Simulation summary

When Sr2FeO2F2 (I4/mmm) (-1.2% [110] uniaxial strain) is calculated with r²SCAN, the lattice constant a is 3.980 Å, the lattice constant c is 12.92 Å, the density is 4.887 g/cm³, the mean distance to the nearest neighbour is 2.267 Å, the shortest distance from F to its first shell of neighbours is 2.474 Å and the longest distance from F to its first shell of neighbours is 2.834 Å. When 2H-silver aluminium oxide is calculated with HSE06, the lattice constant a is 2.889 Å, the lattice constant c is 12.22 Å, the density is 6.276 g/cm³ and the mean distance to the nearest neighbour is 1.966 Å. As measured, it has a = 2.896, c = 12.219 Å (2H, single crystal, X-ray diffraction). When MgHfSiO5 (Cc) (at 8 GPa) is calculated with r²SCAN, the lattice constant a is 6.776 Å, the lattice constant b is 8.216 Å, the lattice constant c is 7.153 Å, the density is 5.638 g/cm³, the mean distance to the nearest neighbour is 1.745 Å and the shortest distance from Mg to its first shell of neighbours is 1.934 Å. When ordered Sn0.2Ge0.8 (Imma) ((100)-plane biaxial strain: +2.4%) is calculated with r²SCAN, the lattice constant a is 4.093 Å, the lattice constant b is 4.244 Å, the lattice constant c is 30.06 Å, the density is 5.207 g/cm³, the mean distance to the nearest neighbour is 2.536 Å and the shortest distance from Sn to its first shell of neighbours is 2.641 Å. We ran PBEsol on L21 ZrCu2In (P = 4 GPa) and found that its lattice constant a is 6.287 Å, its density is 8.905 g/cm³, its mean distance to the nearest neighbour is 2.722 Å, its shortest distance from Zr to its first shell of neighbours is 2.722 Å, its longest distance from Zr to its first shell of neighbours is 2.722 Å and its change in volume is -2.784 %. Measurements on ZrCu2In (Fm-3m) at ambient pressure find a = 6.338 Å. We ran r²SCAN+D3(BJ) on Hf2SnS4Se2 (Cm) and found that its lattice constant a is 13.79 Å, its lattice constant b is 3.677 Å, its lattice constant c is 8.813 Å, its density is 5.873 g/cm³, its mean distance to the nearest neighbour is 2.550 Å and its β of the conventional cell is 105.4 °. We ran PBEsol on baddeleyite-type titanium(IV) oxide ((001)-plane biaxial strain: +3%) and found that its lattice constant a is 4.924 Å, its lattice constant b is 5.007 Å, its lattice constant c is 4.963 Å, its density is 4.435 g/cm³, its mean distance to the nearest neighbour is 1.930 Å and its shortest distance from O to its first shell of neighbours is 1.896 Å. When unstrained TiO2 (akaogiite, P21/c) is measured, the density is 4.72 g/cm³. We ran r²SCAN on fcc iridium (-2.25% [111] uniaxial strain) and found that its lattice constant a is 3.830 Å, its density is 22.73 g/cm³, its mean distance to the nearest neighbour is 2.683 Å, its shortest distance from Ir to its first shell of neighbours is 2.683 Å, its longest distance from Ir to its first shell of neighbours is 2.733 Å and its mean transverse strain is 0.525 %. As measured, unstrained Ir (Fm-3m) has a = 3.839 Å (293 K). As measured, unstrained Ir (fcc, Fm-3m) has a density of 22.4 g/cm³ (293 K). When Cu2CdGeS2Se2 (Fmm2) ((001)-plane biaxial strain: -2.4%) is calculated with HSE06, the lattice constant a is 7.768 Å, the lattice constant b is 7.830 Å, the lattice constant c is 11.21 Å, the density is 5.207 g/cm³, the mean distance to the nearest neighbour is 2.329 Å and the shortest distance from S to its first shell of neighbours is 2.253 Å. When Sc3N2 (R-3m) is calculated with r²SCAN, the lattice constant a is 3.208 Å, the lattice constant c is 23.99 Å, the density is 3.795 g/cm³ and the mean distance to the nearest neighbour is 2.204 Å. When ordered HgBr1.5I0.5 (Cm) (P = 0.5 GPa) is calculated with HSE06+D3, the lattice constant a is 7.097 Å, the lattice constant b is 4.618 Å, the lattice constant c is 12.75 Å, the density is 6.102 g/cm³, the mean distance to the nearest neighbour is 2.500 Å and the shortest distance from Hg to its first shell of neighbours is 2.466 Å. When strontium indium oxide (SrIn2O4) (P21/m) is calculated with PBEsol, the lattice constant a is 6.266 Å, the lattice constant b is 4.296 Å, the lattice constant c is 7.760 Å, the density is 6.178 g/cm³, the mean distance to the nearest neighbour is 2.209 Å and the β of the conventional cell is 101.1 °. We ran r²SCAN on PtPbBiO6 (P312) and found that its lattice constant a is 5.447 Å, its lattice constant c is 4.886 Å, its density is 9.355 g/cm³, its mean distance to the nearest neighbour is 2.052 Å, its shortest distance from O to its first shell of neighbours is 1.991 Å and its longest distance from O to its first shell of neighbours is 2.139 Å. We ran r²SCAN on ordered AgGaSe0.5Te1.5 (C2) and found that its lattice constant a is 13.29 Å, its lattice constant b is 6.320 Å, its lattice constant c is 6.239 Å, its density is 5.812 g/cm³, its mean distance to the nearest neighbour is 2.573 Å and its β of the conventional cell is 117.0 °. When anhydrous beryllium sulfate (BeSO4) (I-4) (P = 4.5 GPa) is calculated with PBEsol, the lattice constant a is 4.262 Å, the lattice constant c is 6.922 Å, the density is 2.776 g/cm³, the mean distance to the nearest neighbour is 1.501 Å, the shortest distance from O to its first shell of neighbours is 1.479 Å and the longest distance from O to its first shell of neighbours is 1.608 Å. In the lab, BeSO4 (tetragonal, I-4) at ambient pressure shows a = 4.493, c = 6.894 Å and a density of 2.443 g/cm³ (298 K). We ran r²SCAN on InAl5 (P4/mmm) and found that its lattice constant a is 2.939 Å, its lattice constant c is 12.22 Å, its density is 3.928 g/cm³ and its mean distance to the nearest neighbour is 2.825 Å. We ran r²SCAN+D3(BJ) on 2H-niobium(IV) sulfide and found that its lattice constant a is 3.333 Å, its lattice constant c is 11.95 Å, its density is 4.536 g/cm³, its mean distance to the nearest neighbour is 2.472 Å, its shortest distance from S to its first shell of neighbours is 2.472 Å and its longest distance from S to its first shell of neighbours is 2.472 Å. When NbS2 (P63/mmc) is measured, a = 3.31, c = 11.89 Å (2H, diffraction) and the density is 4.41 g/cm³ (hexagonal). When ordered InP0.25As0.5Sb0.25 (R3m) is calculated with PBEsol, the lattice constant a is 4.344 Å, the lattice constant c is 42.66 Å, the density is 5.443 g/cm³ and the mean distance to the nearest neighbour is 2.628 Å. When WRu2Pt (P4/mmm) is calculated with r²SCAN, the lattice constant a is 3.899 Å, the lattice constant c is 3.779 Å, the density is 16.79 g/cm³ and the mean distance to the nearest neighbour is 2.715 Å. When Sc3RuAg2 (P4/mmm) (+1% uniaxial strain along [001]) is calculated with r²SCAN, the lattice constant a is 3.277 Å, the lattice constant c is 10.47 Å, the density is 6.673 g/cm³, the mean distance to the nearest neighbour is 2.865 Å, the shortest distance from Ag to its first shell of neighbours is 2.958 Å and the longest distance from Ag to its first shell of neighbours is 3.677 Å. We ran HSE06 on ordered Mg0.5Cd0.5Te (R3m) (-3% [0001] uniaxial strain) and found that its lattice constant a is 4.647 Å, its lattice constant c is 21.84 Å, its density is 4.781 g/cm³, its mean distance to the nearest neighbour is 2.787 Å, its shortest distance from Te to its first shell of neighbours is 2.766 Å and its longest distance from Te to its first shell of neighbours is 2.830 Å. When CaMg2Sb2 (P-3m1) is calculated with PBEsol, the lattice constant a is 4.643 Å, the lattice constant c is 7.464 Å, the density is 3.959 g/cm³, the mean distance to the nearest neighbour is 2.920 Å, the shortest distance from Sb to its first shell of neighbours is 2.843 Å and the longest distance from Sb to its first shell of neighbours is 3.230 Å. As measured, it has a = 4.649, c = 7.561 Å (polycrystal, powder X-ray diffraction) and a density of 3.95 g/cm³ (Al2CaSi2 type, direct density measurement). We ran r²SCAN on YRu2Si2 (Fmmm) and found that its lattice constant a is 5.890 Å, its lattice constant b is 5.891 Å, its lattice constant c is 9.534 Å, its density is 6.972 g/cm³, its mean distance to the nearest neighbour is 2.523 Å and its mean distance from Ru to its 4 nearest neighbours is 2.363 Å. When AlBrI2 (P-1) is calculated with HSE06+D3, the lattice constant a is 7.244 Å, the lattice constant b is 7.681 Å, the lattice constant c is 7.865 Å, the density is 3.470 g/cm³ and the mean distance to the nearest neighbour is 2.402 Å.